DFT results

HSE06 predicts that orthorhombic PbClF (#70) has a V/N of 25.2 Å³ per atom. In the lab, PbClF (P4/nmm) shows a volume of 20.40 Å³/atom (diffraction).
PBE gives rhombohedral titanium aluminum boride (Ti<sub>2</sub>AlB<sub>6</sub>) (#166) a formation energy per atom of -0.70 eV/atom.
r²SCAN predicts that cubic barium cobalt niobium oxide (Ba<sub>2</sub>CoNbO<sub>6</sub>) (#225) has a density of 6.90 g/cc and a cohesive energy E<sub>c</sub> of 5.93 eV/atom.
r²SCAN+U predicts that cubic barium nickel tungsten oxide (Ba<sub>2</sub>NiWO<sub>6</sub>) (#225) has a density of 7.70 g/cc and an energy above the convex hull of competing phases of -31 meV atom⁻¹.
PBE gives Ti2CrIr3Ga3 (P63/mcm) a V/N of 14.8 Å³ per atom.
r²SCAN predicts that Mn2RuBe (F-43m) has a magnetization M of 0.01 μB/atom.
r²SCAN+U predicts that trigonal CoAs<sub>2</sub>O<sub>6</sub> (#162) has a density of 5.66 g/cc and an energy above the convex hull of competing phases of -62 meV atom⁻¹.
PBE gives orthorhombic rubidium samarium copper selenide (RbSm<sub>2</sub>CuSe<sub>4</sub>) (#63) (remark: 4f levels left out) a calculated energy gap of 0.85 eV.
HSE06 gives SnReF8 (P4/mmm) a magnetization M of 0.00 μB/atom.
r²SCAN gives cubic manganese thorium oxide (Mn<sub>7</sub>ThO<sub>12</sub>) (#204) a calculated energy gap of 0.00 eV.
r²SCAN+rVV10 gives trigonal rubidium platinum bromide (Rb<sub>2</sub>PtBr<sub>6</sub>) (#164) a density of 4.95 g/cc, an energy above the convex hull of competing phases of 54 meV atom⁻¹ and a cohesive energy E<sub>c</sub> of 2.99 eV/atom.
r²SCAN+U gives monoclinic gold vanadium fluoride (AuVF<sub>7</sub>) (#8) a formation energy per atom of -2.16 eV/atom.